At the LDA level, a thin (111)-oriented layer of K2TcCl6 (potassium hexachlorotechnetate(IV)) (about 11 Å thick, with Rb for the outermost K) shows a density of states within about 0.2 eV of the Fermi energy of 1.277 states/eV per atom.
At the HSE06 level, Sr2IrN2 (I4/mmm) shows a computed energy band gap of 0.00 eV.
According to PBEsol+D3(BJ), S substituting for Br in Ba2F2BrI (P4mm) (1 in 4) has a net spin magnetisation per cell of 1 μB and a largest atomic spin magnetic moment of 0.863 μB.
According to r2SCAN+SOC, a (11-20)-oriented surface of Sc2SbS (No. 160) (3.7 Å film) has a density of states within about 0.2 eV of the Fermi energy of 0.626 states/eV per atom.
At the PBEsol level, MoRu2Ni (No. 44) (remark: without LO-TO splitting) shows an ω_max(Γ) of 254 cm^-1.
At the r2SCAN+D4 level, a neutral strontium vacancy (site 2 of 2) in Sr5Cu2O8 (No. 139) (45-atom cell) shows a net spin magnetisation per cell of 1.996 μB and a largest atomic spin magnetic moment of 0.232 μB.
At the TASK level, a (100)-oriented surface of SrCl4 (No. 2) (10.2 Å film) shows a VBM depth below vacuum of 7.77 eV.
At the r²SCAN level, a hydrogen-for-oxygen substitution (next to 4 Ca) in cubic pyrochlore calcium pyrotantalate (1 in 28) shows a unit-cell parameter a of 10.46 angstrom, a ⟨d⟩ from the doped site to its 4 NNs of 2.367 angstrom and a relative change in volume per atom of 0.128 %.
At the PBEsol level, Mg4Zn4Te3Se5 (No. 1) shows a harmonic mean of the directional hole effective masses of 0.372 m0 and a mixing energy relative to MgZnTe2 and MgZnSe2 in the Pm structure of 13.21 meV per atom.
According to PBEsol, the (010) surface of LiFeAl2O6 (C2/m) (8.4 Å film) (remark: not the ground state) has a largest atomic spin magnetic moment of 2.296 μB.
As measured, HfIr3 (Pm-3m) has a volume of 15.13 Å³/atom (diffraction). According to HSE06, HfIr3 (Pm-3m) has a volume of 15.2 Å³/atom.
According to PET-OMat-S (machine-learned potential), a phosphorus-for-sulfur substitution (site 2 of 6) in Cd2HgS3 (No. 8) (1 in 18) has an energy of substitution of 1.64 eV.
According to GAM, a tin-for-arsenic substitution (site 1 of 3) in Ba2AuCu3As4 (No. 21) (1 in 12) has a density of states within about 0.4 eV of the Fermi energy of 0.356 states/eV per atom.
According to r²SCAN, a palladium-for-copper substitution in V3Cu2 (No. 139) (1 in 10) has a density of states within about 0.4 eV of the Fermi energy of 0.752 states/eV per atom.
According to PBEsol, the neutral silver self-interstitial in AgBiW2O8 (silver bismuth tungstate) (No. 12) (24-atom cell, from the pure elements) has an E_f of 2.49 eV.
At the PBEsol level, a (110)-oriented surface of La3ZnIn2 (No. 123) (8.0 Å film) shows an E_vac − E_F of 3.21 eV.
At the SevenNet-l3i5 (machine-learned potential) level, CsAg2Br2Cl (No. 40) shows a heat of formation of -0.96 eV per atom.
According to PBEsol, a ruthenium-for-silicon substitution in chalcopyrite zinc silicon diarsenide (1 in 8) has an energy of substitution of 1.51 eV.
At the PBEsol level, a (010)-oriented surface of ordered Sc0.5In0.5N (No. 26) (6.1 Å film) shows a conduction band minimum below the vacuum level of 4.07 eV.
According to MACE-MPA-0 (machine-learned potential), Cd2Hg2ZnSe4S (No. 8) has a shear sound speed (polycrystalline) of 1.538 km s⁻¹ and a θ_D from the mean sound velocity of 169.1 K.
At the r2SCAN+SOC level, an indium-for-zinc substitution in HfCu4Zn4 (No. 139) (1 in 12) shows a density of states within about 0.4 eV of the Fermi energy of 0.308 states/eV per atom.
According to PBEsol, RbKCuAs (No. 40) (remark: doubtful) has a harmonic mean of the directional hole effective masses of 2.127 m0.
According to r²SCAN, neutral antisite scandium on the manganese sublattice in ScMnRh6 (No. 47) (32-atom cell) has an average displacement of first-nearest-neighbor atoms away from the defect site of 0.044 angstrom and a greatest distance moved by any host atom of 0.062 angstrom.
In the lab, Cu2ZnSnS4 (I-42m) shows a = 5.434, c = 10.856 Å (single crystal, single-crystal diffraction). According to r²SCAN, stannite-type copper zinc tin sulphide has a unit-cell parameter a of 5.407 angstrom and a unit cell dimension c of 10.85 angstrom.